Simulation summary

Q: What does mBJ give for TiGeSiO6 (P2, monoclinic) (-2% biaxial strain in the (001) plane)?
A: The theoretical energy gap is 5.17 eV.

Q: What does revPBE give for Ga4InAs5 (R3m, rhombohedral) (at 8 GPa)?
A: The theoretical energy gap is 0.66 eV.
Measurements on Ga0.8In0.2As (alloy, F-43m) find a band gap of 1.13 eV (film, 300 K, direct; epitaxial single crystal on (100) GaAs, n = 1e17-1e18 cm-3, electroreflectance).

Q: What does PBE+D3(BJ) give for Ga3AlO6 (Cm)?
A: The theoretical energy gap is 2.48 eV.
Experiment gives Al0.5Ga1.5O3 (alloy, monoclinic beta, C2/m) a band gap of 5.15 eV (film, XPS energy loss onset).

Task: estimate the PBE0 result for 2H-copper aluminum oxide (P63/mmc, hexagonal).
Answer: theoretical energy gap 4.29 eV

Q: What does WC give for Co2FeB (Pnma, orthorhombic)?
A: The theoretical energy gap is 0.00 eV.

Q: What does PBE+D3(BJ) give for Mg2Li2CO (R3m, rhombohedral)?
A: The theoretical energy gap is 0.00 eV.

Task: estimate the LDA result for IrAgCuAl9 (P4mm).
Answer: theoretical energy gap 0.00 eV

Task: estimate the LDA result for Ta2SnPtSe8 (P3m1, trigonal).
Answer: theoretical energy gap 0.00 eV

Q: What does rSCAN give for Hg5S3Se2 (R-3m, rhombohedral)?
A: The theoretical energy gap is 0.00 eV.

Task: estimate the rev-vdW-DF2 result for PbAs2S2Te2 (R3m) (on the lattice of PbSb2S2Te2).
Answer: theoretical energy gap 0.00 eV

Task: estimate the HSE06@PBE result for AlGaInN3 (P3m1, trigonal) (-1.5% biaxial strain in the (0001) plane).
Answer: theoretical energy gap 1.79 eV

Task: estimate the PBE0@PBE result for GaAl2P3 (P3m1) (-1.6% biaxial strain in the (0001) plane).
Answer: theoretical energy gap 2.69 eV

Q: What does optB88-vdW give for Mg4H2O5 (P-3m1, trigonal) (+0.5% uniaxial strain along [1-100])?
A: The theoretical energy gap is 4.49 eV.

Q: What does PBE0@PBE give for Al2GaInN4 (P3m1, trigonal)?
A: The theoretical energy gap is 2.97 eV.

Task: estimate the PBE0@PBE result for TaAlLi4O6 (Amm2, orthorhombic) (+3% biaxial strain in the (100) plane).
Answer: theoretical energy gap 5.91 eV

Task: estimate the vdW-DF-cx result for KBiO2 (P4mm).
Answer: theoretical energy gap 0.79 eV